Computed values

Formula; Symmetry; Case; Method; Remark; Result; experimental value
PdAg; Pmmn; -; PBEsol; -; Debye temperature ΘD from the average sound velocity 289.4 K; -
BiNbO4; Cmc2_1; +1% uniaxial strain along [010]; PBEsol; -; volume 13.8 Å^3/atom; unstrained BiNbO4 (P-1): volume 13.55 Å³/atom (diffraction)
Ni2CuAgIn2; Amm2; -; BEEF-vdW; -; theoretical electronic band gap 0.00 eV; -
CaPb3; Pm-3m; -; MS2; doubtful; "electronic density of states near the Fermi level (within about 0.2 eV) 0.507 states/eV per atom; mean Fermi velocity ⟨vF⟩ 4.933 10⁵ m/s"; -
Sn2SeTe; Cm; -; MS0; -; hole effective mass (harmonic mean over directions) 0.146 m_e; -
CaAl2S4; I422; +1.6% uniaxial strain along [100]; G0W0+BSE; -; RI at 589 nm (incl. excitons) 2.325; -
rock-salt NaF; Fm-3m; -1.6% biaxial strain in the (001) plane; PBEsol; -; theoretical electronic band gap 6.31 eV; unstrained NaF (Fm-3m): band gap 11.5 eV
Cr2PdTe6; P-31m; -; r2SCAN; -; magnetic moment 0.58 μB/atom; -
V2MoGe2; P4/mbm; +2% biaxial strain in the (110) plane; r2SCAN; -; volume 14.7 Å^3/atom; -
zeta-FeZn13; -; -; PBEsol+DMFT; -; "highest long-lived on-site d-electron moment in the paramagnetic (PM) phase 0.314 Bohr magnetons; maximum equal-time d-shell moment 1.640 Bohr magnetons; effective mass enhancement 1.228"; -
KrF3; P21/c; at 0.5 GPa; MN15; -; theoretical electronic band gap 6.62 eV; -
LiNaSO4; I-4; -; MACE-MPA-0 (machine-learned potential); -; minimum optical phonon frequency ω_min at the Γ point (imaginary modes negative) 106.7 cm^-1; -
Mn2Ni3AlS8; R-3m; -; PET-OMat-S (machine-learned potential); -; minimum optical phonon frequency ω_min at the Γ point (imaginary modes negative) 123.5 cm^-1; -
CuNb; Pm-3m; on the lattice of CuZr; PBEsol; -; "electronic density of states near the Fermi level (within about 0.2 eV) 0.770 states/eV per atom; mean Fermi velocity ⟨vF⟩ 3.526 10⁵ m/s"; -
HfNbMo2N4; P-3m1; P-3m1 order with 0% unlike pairs; AM05; doubtful: it includes the strain energy of another functional's geometry; E − E(P3m1 ordering) -2.962 meV per atom; -
MgHg2ZnTe4; Pmm2; -3% uniaxial strain along [001]; PBEsol; -; volume 32.3 Å^3/atom; -
PbSn2HgSe4; Cmmm; -; HSE06; -; theoretical electronic band gap 0.00 eV; -
PtAu2InBi; P3m1; -; r²SCAN+rVV10; -; electronic density of states near the Fermi level (within about 0.2 eV) 0.395 states/eV per atom; -
Cs2PdF3Cl; Amm2; -; vdW-DF2; doubtful; average electron effective mass 2.33 m_e; -
Na2MnSnO4; P2/m; spins alternating (010) planes; HSE06; -; magnetic moment 0.00 μB/atom; -
InGaAlSb3; Cm; +1.5% uniaxial strain along [001]; r2SCAN; -; minimum optical phonon frequency ω_min at the Γ point (imaginary modes negative) 49.92 cm^-1; -
TaW2Mo13; P4/mmm; -; r²SCAN+SOC; -; theoretical electronic band gap 0.00 eV; -
RbZnP; P-6m2; -; r2SCAN; -; "elastic stiffness coefficient c13 9.08 GPa; elastic stiffness coefficient c33 60.50 GPa; elastic stiffness coefficient c44 16.43 GPa; Hill-averaged Poisson ratio 0.218; vL (polycrystal) 4.462 km/s; isotropic aggregate VS 2.678 km/s"; -
Sc2TaCo2; Cmmm; -; PBEsol; without LO-TO splitting; highest phonon wavenumber at q = 0 (without LO–TO splitting) 214 cm^-1; -